CaRuCuSi2 (I-4m2, #119) ((001) biaxial strain, ε = -0.5%) was studied in r²SCAN, where its D(E) averaged from about 0.2 eV below to about 0.2 eV above EF equals 0.520 states/eV per atom, its strain-induced change in total energy equals 0.572 meV per atom and its direction-averaged in-plane stress σip (positive for tension) equals -0.857 GPa.
TiAlTa2O8 (I-4) was studied in r²SCAN, where its ρ equals 7.823 g/cm3, its average distance from each atom to its closest neighbor equals 1.887 Å, its a-axis length equals 4.868 Å, its lattice parameter c equals 10.11 Å and its average distance from the Ti site to its 8 nearest neighbors equals 2.254 Å.
Within LDA, CrTiNbN3 (I4mm, #107) (remark: not the ground state) is found to have a net magnetic moment μ of 0.3 Bohr magnetons per atom.
Co3Pt2 (P-3m1, #164) ((0001) biaxial strain, ε = +0.75%) was studied in EAM (force field), where its strain-induced change in total energy equals 1.420 meV per atom and its direction-averaged in-plane stress σip (positive for tension) equals 2.356 GPa.
Within r²SCAN+D4, C4H3BrN2 (P21/c, #14) is found to have an electron effective mass m* of 4.00 m₀.
FeBr2 (C2/m) (on the lattice of MnBr2) was studied in EV93, where its net magnetic moment μ equals 0.0 Bohr magnetons per atom. Measurements on unstrained FeBr2 (P-3m1) find a saturation moment per atom of 1.416 μB (in a saturating field, 4.2 K, magnetization above the metamagnetic transition at 3.15 T).
Within r²SCAN, Hf3Cu (Pm-3m, #221) is found to have a ρ of 12.98 g/cm3, an average distance from each atom to its closest neighbor of 3.003 Å, an a-axis length of 4.247 Å and an average distance from the Hf site to its 12 nearest neighbors of 3.003 Å.
Zn2N (P42/mnm) was studied in PET-OMat-S (machine-learned potential), where its volume equals 13 Å³ per atom.
Y2GeC (P63/mmc, #194) was studied in SevenNet-l3i5 (machine-learned potential), where its VRH shear modulus G equals 43.41 GPa, its E_VRH equals 110.4 GPa, its elastic tensor component C11 equals 135.0 GPa, its elastic tensor component C12 equals 69.35 GPa, its elastic tensor component C13 equals 43.66 GPa and its elastic tensor component C33 equals 143.9 GPa.
Within SevenNet-0 (machine-learned potential), La2Pd4GeSb3 (P-4m2, #115) (remark: without LO-TO splitting) is found to have a highest phonon wavenumber at q = 0 (without LO–TO splitting) of 189 cm⁻¹.
InCrFBrCl (Pmm2, #25) (opposite spins on successive (001) layers) was studied in HSE06, where its max. atomic spin moment ms equals 3.685 μ_B.
tellurite (TeO2) was studied in vdW-DF2, where its hole effective mass mh* harmonically averaged over directions equals 1.071 m₀.
Within rVV10, PdTe2Br6 (P-1, #2) (at 2 GPa) is found to have an electron effective mass m* of 0.46 m₀.
Sc2O3 (R3m) was studied in TPSS (remark: doubtful: it includes the strain energy of another functional's geometry), where its energy relative to the C2/m phase equals 67.21 meV per atom.
NbCuAl (Imma) was studied in PBEsol, where its volume equals 14 Å³ per atom.
Within r²SCAN, PbLaZnNbO6 (R3) is found to have a volume of 13 Å³ per atom.